1. TiSi2O6 (space group #15): r²SCAN mean atomic volume 11.6 A^3/atom
2. sternbergite (Fe2AgS3) (space group #64): r²SCAN mean atomic volume 20.6 A^3/atom; vs measured: volume 20.36 Å³/atom (diffraction)
3. BeHgSe2 (space group #33): r²SCAN mean atomic volume 22.4 A^3/atom
4. BaNaSbS3 (space group #14): r²SCAN+rVV10 mean atomic volume 26.9 A^3/atom; vs measured: volume 26.95 Å³/atom (296 K, diffraction)
5. NaLuCl4 (space group Pbcn): r²SCAN+rVV10 mean atomic volume 26.0 A^3/atom
6. B2 ZnSc (space group #221): r²SCAN mean atomic volume 18.5 A^3/atom; vs measured: volume 18.80 Å³/atom (diffraction)
7. cubic WNaO3: r²SCAN+U mean atomic volume 11.7 A^3/atom; vs measured: volume 11.41 Å³/atom (diffraction)
8. Pb2BO3Br (space group #150): r²SCAN mean atomic volume 20.9 A^3/atom